Simulation summary

1. C6H8As2 in P2_1/c: DD-r2SCANH theoretical minimum direct band gap 2.600 eV
2. WCo4Rh4 in Cm, +2% biaxial strain in the (100) plane, other dimensions held: HSE06 magnetization M 1.03 μB/atom
3. C8H7BrO2 in P-1, at 2 GPa: GAM (remark: doubtful) hole conductivity effective mass (directional harmonic mean) 2.551 m_e
4. Cu3Au-type Ni3Sn, -1.2% [001] uniaxial strain: LDA (remark: doubtful: the average over energy may be far from the value at the Fermi level itself, and can even change the other way) mean density of states in a window of roughly ±0.2 eV centred on EF 0.696 states/eV per atom
5. NbCu in P4/mmm: AM05 ΔEf 0.09 eV per atom
6. Ba2Pd2Ag in C2/c: PBEsol lowest zone-centre optic mode frequency (negative when imaginary) 51.21 cm^-1
7. Ti6GeSb in Pm-3: MACE-MPA-0 (machine-learned potential) Hill shear modulus 53.57 GPa, E_VRH 140.4 GPa, elastic stiffness c11 209.7 GPa, elastic stiffness c12 79.99 GPa, elastic stiffness c44 47.15 GPa, VRH Poisson's ratio 0.310
8. AgBi3S5 in C2/m: r2SCANh theoretical minimum direct band gap 1.215 eV [experimental value: band gap 0.6 eV (polycrystal, 295 K, diffuse reflectance absorption edge)]